[r2SCAN] ordered Sc0.5In0.5N [P4/mmm], +1% [110] uniaxial strain, lateral dimensions fixed: calculated VBM–CBM gap = 0.9 eV
[PBEsol] Pt3Pd2Ge2Si3 [Cmmm]: density of states N(E) averaged over approximately EF ± 0.2 eV = 0.360 states/eV per atom
[LAK] K2Na2H4SeS3 [Cm]: orientationally averaged effective hole mass (harmonic average) = 0.988 m0
[LDA] Ge5C3 [P-43m]: formation energy = 0.6 eV atom⁻¹
[PBE] Mn3IrP [P-4m2]: volume per atom = 16 Å^3/atom
[PBE+D3(BJ)] Ta2NbMoSe8 [Imm2], biaxially strained by +3.6% in the (010) plane: a = 3.512 Å, b-axis length = 24.87 Å, c lattice constant = 6.085 Å, ρ = 7.388 g/cc, average nearest-neighbor distance = 2.596 Å, minimum first-shell distance around Mo = 2.567 Å
[PBE] Ta2NbCo9 [P4/mmm], at a pressure of 10 GPa: density of states N(E) averaged over approximately EF ± 0.4 eV = 1.023 states/eV per atom
[PBE0@PBE] Ga2TeSe, sheet (remark: doubtful): EA = 3.3 eV
[r2SCAN] Sb8Se3Te [P3m1], -3.6% biaxial strain in the (0001) plane: volume per atom = 29 Å^3/atom
[revPBE] BaZrO2Cl2 [P4mm]: calculated minimum direct energy gap = 1.941 eV
[GFN1-xTB (tight binding)] SiSn [F-43m]: volume per atom = 27 Å^3/atom
[revPBE] In2Ga4P5As [Cm], -3.6% [100] uniaxial strain, lateral dimensions fixed: calculated VBM–CBM gap = 1.0 eV
[HSEsol] ordered W0.5Mo0.5Si2 [P2], +4.5% uniaxial strain parallel to [100] (remark: doubtful: the step to a band edge, which was taken from another method's bands, may not hold here): calculated minimum direct energy gap = 0.866 eV
[rev-vdW-DF2] MnTiO2Br2 [Pmm2], +2% biaxial strain in the (001) plane, other dimensions held: total magnetic moment per atom = 0.8 Bohr magnetons per atom
[PET-MAD-S 1.6 (machine-learned potential)] W4As3Te2I3 [Pm] (remark: doubtful: it includes the strain energy of another functional's geometry): formation energy = 0.2 eV atom⁻¹
[PBEsol] Cu7Ni [Fm-3m]: formation energy = 0.0 eV atom⁻¹
[PBE0@PBE] GaAl2N3 [P3m1]: calculated minimum direct energy gap = 4.943 eV; vs lab value: GaAl2N3 (alloy, P63mc): band gap 4.87 eV (film, optical transmittance and reflectance)
[PET-OMAD-S (machine-learned potential)] V6BC3 [Amm2] (remark: without LO-TO splitting): maximum zone-center phonon frequency (no LO-TO splitting) = 725 1/cm
[PBEsol] Nb2S5 [I4/mmm], at a pressure of 7.5 GPa: a = 6.543 Å, c lattice constant = 7.616 Å, ρ = 3.525 g/cc, average nearest-neighbor distance = 2.253 Å, smallest separation between any niobium atom and another atom = 2.155 Å
[PBE] ordered In0.5Ga0.5N [P3m1]: bulk modulus = 139 GPa
[MACE-MPA-0+D3(BJ) (machine-learned potential)] MgSn3O4 [P4mm]: c44 = 7.86 GPa, ν_VRH = 0.332
[PBE] B3 AlAs, +2.4% [001] uniaxial strain, lateral dimensions fixed: lowest ω_opt(Γ) (< 0 if imaginary) = 335.9 1/cm, relative permittivity εr (electronic contribution, averaged over directions) = 9.738, direction-averaged n(0) = 3.121; vs lab value: unstrained AlAs (F-43m): refractive index 3.18 (near band-gap wavelength); unstrained AlAs (zinc-blende, F-43m): electronic permittivity 8.2
[rev-vdW-DF2] ReSSe [R3m]: density of states N(E) averaged over approximately EF ± 0.2 eV = 0.739 states/eV per atom, average Fermi velocity = 3.289 10⁵ m/s, arithmetic mean of the Voigt and Reuss shear moduli = 27.30 GPa, Young's modulus (Voigt–Reuss–Hill average) = 69.31 GPa, c11 = 138.2 GPa, c12 = 11.41 GPa
[PET-OMAD-S (machine-learned potential)] ZrNiGe2 [Pmn21], biaxially strained by +0.5% in the (001) plane: volume per atom = 16 Å^3/atom
[MACE-MPA-0 (machine-learned potential)] hexagonal GeSb4Te7 [P-3m1] (remark: doubtful: it includes the strain energy of another functional's geometry): formation energy = -0.2 eV atom⁻¹; vs lab value: formation enthalpy -135.32 kJ/mol, or -0.11687 eV/atom (layered tetradymite-like, 298 K, silver-saturated, extrapolated from 455-505 K, EMF of galvanic cells)
[PBEsol+D3] MgSnO2 [P21/m]: calculated VBM–CBM gap = 1.7 eV
[PET-OMat-S+D3(BJ) (machine-learned potential)] Ga4Al2P3As3 [P3m1]: formation energy = -0.4 eV atom⁻¹
[RPBE] Hf3Co3Ge2Si [P-6] (remark: doubtful: it includes the strain energy of another functional's geometry): formation energy = -0.6 eV atom⁻¹
[PBE] MnS [P63/mmc], -3.6% uniaxial strain parallel to [0001]: calculated VBM–CBM gap = 0.0 eV
[vdW-DF2] Ru2IrNi [P-6m2]: formation energy = 0.1 eV atom⁻¹
[LDA] δ-MoN [P63mc], -1% biaxial strain in the (0001) plane: volume per atom = 10 Å^3/atom; vs lab value: unstrained MoN (P63mc): volume 10.01 Å³/atom (diffraction)
[PBE] ZrTi3O8 [C222] (remark: doubtful): orientationally averaged effective hole mass (harmonic average) = 2.599 m0